{"compound": "CsCdI2Br", "space_group": "Fmmm", "method": "PBE+SOC", "enthalpy of formation [eV per atom]": -1.3}
{"compound": "CsCl-type HgMn", "space_group": "Pm-3m", "method": "PET-OMat-S (machine-learned potential)", "enthalpy of formation [eV per atom]": 0.3, "experiment": "formation enthalpy -1 kcal/mol, or -0.0217 eV/atom"}
{"compound": "ordered Nb0.25Ta0.75O2", "space_group": "P4/mmm, tetragonal", "method": "GGA-PBE", "remark": "doubtful", "DOS within ~0.4 eV of EF [states/eV per atom]": 0.873}
{"compound": "NbSeTe", "system": "two-dimensional (2D) nanosheet", "method": "DFT-LDA", "DOS within ~0.2 eV of EF [states/eV per atom]": 0.700}
{"compound": "FeNbSe4", "space_group": "P2/m, monoclinic", "system": "at 3 GPa", "method": "rev-vdW-DF2", "DOS within ~0.2 eV of EF [states/eV per atom]": 0.571, "spin polarization near the Fermi level [%]": -33.18, "largest on-site spin moment [μB]": 0.697}
{"compound": "WSe3", "space_group": "P4/mbm, tetragonal", "system": "-1.5% biaxial strain in the (001) plane", "method": "GFN1-xTB (tight binding)", "remark": "doubtful: it relaxed to a cell whose proportions differ from the given one's by over 8%", "energy relative to the unstrained structure [meV atom⁻¹]": 0.617, "avg. in-plane stress (+ = tension) [GPa]": -0.180}
{"compound": "half-Heusler VNiAs", "method": "SevenNet-l3i5 (machine-learned potential)", "lowest zone-centre optic mode frequency (negative when imaginary) [cm^-1]": 140.7}
{"compound": "V6FeAu", "space_group": "Pm-3, cubic", "method": "MS2", "mean atomic volume [Å^3/atom]": 13}
{"compound": "V2PAsS6", "space_group": "Cm, monoclinic", "method": "DFT-LDA", "computed energy gap [eV]": 0.0}
{"compound": "AuPdSnBi", "space_group": "P3m1, trigonal", "method": "MACE-MPA-0 (machine-learned potential)", "K0 [GPa]": 76}
{"compound": "double perovskite Sc2MnNiO6", "method": "PBE+U", "mean atomic volume [Å^3/atom]": 10}
{"compound": "Pb6MgZnSe8", "space_group": "P2/m", "method": "GFN1-xTB (tight binding)", "K0 [GPa]": 77}
{"compound": "SnBiBr", "space_group": "P3m1, trigonal", "method": "r²SCAN+D3(BJ)", "remark": "doubtful", "DOS within ~0.2 eV of EF [states/eV per atom]": 0.274}
{"compound": "NaH4N3C3O4", "space_group": "P-1, triclinic", "system": "+2% uniaxial strain along [001]", "method": "PBE+D3(BJ)", "first-shell O bond distance (max.) [Å]": 1.261, "mean transverse normal strain [%]": -0.668}
{"compound": "W3N8", "space_group": "Cmmm, orthorhombic", "system": "+1% biaxial strain in the (100) plane, other dimensions held", "method": "SCAN", "DOS within ~0.4 eV of EF [states/eV per atom]": 0.768}
{"compound": "wurtzite SiC", "system": "-1% biaxial strain in the (0001) plane", "method": "GW (G₀W₀@LDA)", "computed smallest valence-to-conduction band gap at the same k-point [eV]": 5.110, "experiment": "unstrained SiC (3C, F-43m): smallest direct gap 6.0 eV (298 K)"}
{"compound": "In8Te3Se3S2", "space_group": "Pm", "method": "SevenNet-l3i5+D3(BJ) (machine-learned potential)", "remark": "without LO-TO splitting", "highest-frequency Γ mode without LO–TO splitting [cm^-1]": 258}
{"compound": "Ti2MoAlC2", "space_group": "P6_3mc, hexagonal", "system": "-2% biaxial strain in the (11-20) plane", "method": "r2SCAN meta-GGA", "length of lattice vector a [Å]": 3.006, "unit-cell parameter c [Å]": 18.16, "mass density [g/cm3]": 5.585, "nearest-neighbor distance averaged over all atoms [Å]": 2.186, "shortest C–neighbor distance in the first coordination shell [Å]": 2.048, "first-shell C bond distance (max.) [Å]": 2.191}
{"compound": "LiInSi2O6", "space_group": "Pmm2", "method": "GGA-PBEsol", "mass density [g/cm3]": 4.431, "nearest-neighbor distance averaged over all atoms [Å]": 1.777, "length of lattice vector a [Å]": 3.202, "length of lattice vector b [Å]": 6.943, "unit-cell parameter c [Å]": 4.617, "average nearest-neighbor distance at the 5-coordinate Si site [Å]": 1.740}
{"compound": "HfPtPd2Ge2", "space_group": "P2/m, monoclinic", "method": "GGA-PBE", "DOS within ~0.4 eV of EF [states/eV per atom]": 0.560}
{"compound": "NdNi2Si2", "space_group": "I4/mmm", "method": "GGA-PBEsol", "mean atomic volume [Å^3/atom]": 15, "experiment": "volume 15.58 Å³/atom (diffraction)"}
{"compound": "ordered NbSe0.75Te1.25", "space_group": "P3m1, trigonal", "method": "rev-vdW-DF2", "remark": "doubtful", "DOS within ~0.4 eV of EF [states/eV per atom]": 0.794}
{"compound": "Pb3Ge3Si4", "space_group": "Imm2", "method": "MACE-MPA-0 (machine-learned potential)", "remark": "doubtful: it relaxed to a cell whose proportions differ from the given one's by over 8%; without LO-TO splitting", "highest-frequency Γ mode without LO–TO splitting [cm^-1]": 362}
{"compound": "AgHF2", "space_group": "R-3m, rhombohedral", "method": "PET-MAD-S 1.6 (machine-learned potential)", "lowest zone-centre optic mode frequency (negative when imaginary) [cm^-1]": 114.2}